crystal, symmetry, system, experimental value, functional, remark, mean atomic volume [Å³ per atom]
lutetium borate (LuBO3), Pnma, at 3 GPa, LuBO3 (R-3c) at ambient pressure: volume 11.31 Å³/atom (diffraction), PBE+U, -, 10.3
TiTaRu2, P4/mmm, at 2 GPa, -, DFT-PBEsol, -, 14.6
titanium monosilicide (TiSi), Cmmm, "biaxial ε∥ = +1%, (001) plane", -, DFT (LDA), -, 13.9
Nd3PrFe8P8, P4/mmm, -, -, DFT-PBE, -, 15.2
MgCdZn6O8, Cm, +0.5% biaxial strain in the (001) plane, -, DFT-PBEsol, -, 12.3
L12 Ni3Pt, -, -, -, PET-OMat-S (machine-learned potential), -, 12.1
SnSiO4, Cmmm, at 6 GPa, -, rigid-ion Morse (force field), -, 9.9
TiNbRu4Al2, R-3m, -, -, DFT-PBE, -, 14.5
Ti3Ta3Al2C4, P3m1, -, -, DFT-PBEsol, -, 12.8
Rb3KCr2O5, C2/c, -, -, PBE+U, -, 20.7
cuprous aluminate (CuAlO2), R3m, -, CuAlO2 (R-3m): volume 10.04 Å³/atom (diffraction), DFT (LDA), -, 10.6
Ga6P5As, P3m1, -, -, PBE+D3, -, 21.3
IrPt7Si8, Pm, "biaxial ε∥ = -1.5%, (100) plane", -, MACE-MPA-0 (machine-learned potential), -, 14.9
KO3Br, R3m, -, volume 16.95 Å³/atom (diffraction), CHGNet 0.3.0 (machine-learned potential), -, 18.6
lanthanum hafnium oxide (La2Hf2O7), Cmc21, -, -, SevenNet-l3i5 (machine-learned potential), -, 14.8
Fe5Cu3, I4/mmm, -, -, EAM (force field), -, 12.0
Ti6BSnSi, P-6, -, -, revPBE, -, 16.1
ScYAl2O6, P-3m1, at 5 GPa, -, MACE-MPA-0 (machine-learned potential), -, 11.0
YScTa2O8, P2, -, -, DFT (LDA), -, 11.6
YMg3Si2, P6/mmm, at 1 GPa, -, DFT-PBE, -, 20.4
GaSb3N4, P-43m, -, -, DFT-r2SCAN, -, 16.6
B20 cobalt monosilicide, -, "biaxial ε∥ = +1%, (001) plane", -, DFT (LDA), -, 10.4
SnVN2, R-3m, -, -, DFT-PBE, -, 12.5
ZrW3Si4, Pmm2, -, -, DFT-PBE, -, 15.8
Ge7Se6Te, C2/m, at 4.5 GPa, -, DFT-PBEsol, -, 20.7
calcium trisulfide (CaS3), Pmm2, -, -, optB86b-vdW, "doubtful: the k-mesh, or the interpolation on it, may be too coarse", 21.3
Li2FeCoO4, C2/m, -, -, PET-OMat-S (machine-learned potential), -, 8.8
Li7Cu2N3, R-3m, -, -, DFT-PBE, -, 10.9
Hf3SnO8, I-42m, -, -, DFT-PBEsol, -, 11.0
WMoO6, P21/m, "biaxial ε∥ = +3%, (001) plane", -, DFT (LDA), -, 13.9
Ti2HfVSi8, C222, -, -, DFT-PBEsol, -, 14.0
CsCl-type LiPb, -, -, volume 21.84 Å³/atom (diffraction), DFT-PBEsol, -, 21.6